rocksalt ScN
functional: r²SCAN
volume: 11.4 Å³ per atom
measured: volume = 10.94 Å³/atom (diffraction)

rhombohedral SnZnO3 in R-3, lattice parameters set to ZnGeO3 values
functional: MACE-MPA-0 (machine-learned potential)
elastic constant C44: 59.12 GPa

C54-TiSi2, +1.2% biaxial strain parallel to (001)
functional: GGA-PBEsol
lattice constant a: 4.819 Å
lattice constant b: 8.280 Å
lattice constant c: 8.474 Å
density: 4.087 g/cm³
mean distance to the nearest neighbour: 2.527 Å
shortest distance from Ti to its first shell of neighbours: 2.539 Å
measured: TiSi2 (Fddd): a = 4.8, b = 8.268, c = 8.552 Å (diffraction, on the paper's own axes); unstrained TiSi2 (Fddd): density = 4.043 g/cm³

In3Ga3AlSb7 in R3m, -3% uniaxial strain along [0001]
functional: LAK
energy relative to the unstrained cell: 8.206 meV/atom
uniaxial stress, positive in tension: -2.523 GPa

trigonal Ge2V2Te5 in P3m1
functional: HSEsol
calculated band gap: 0.00 eV

monoclinic Ta2S5 in P2/m, under 3 GPa
functional: LAK
remark: doubtful: it includes the strain energy of another functional's geometry
enthalpy relative to the Cmmm structure: 0.330 meV/atom

cubic perovskite RuBaO3 in Pm-3m
functional: HSEsol
largest spin moment on one atom: 1.501 μB

cubic MgKF3 in Pm-3m, lattice parameters set to KMnF3 values
functional: SevenNet-0 (machine-learned potential)
longitudinal speed of sound in a polycrystal: 5.213 km/s
transverse speed of sound in a polycrystal: 3.236 km/s
elastic Debye temperature: 426.0 K
measured: unstrained MgKF3 (perovskite structure, Pm-3m): longitudinal speed of sound = 6.62 km/s (polycrystal); unstrained MgKF3 (perovskite, Pm-3m): transverse speed of sound = 3.934 km/s (single crystal, 293 K, Hill average of single-crystal constants, ultrasonic pulse), Debye temperature = 556.5 K (single crystal, 293 K, from elastic constants, from Hill average velocities, ultrasonic pulse)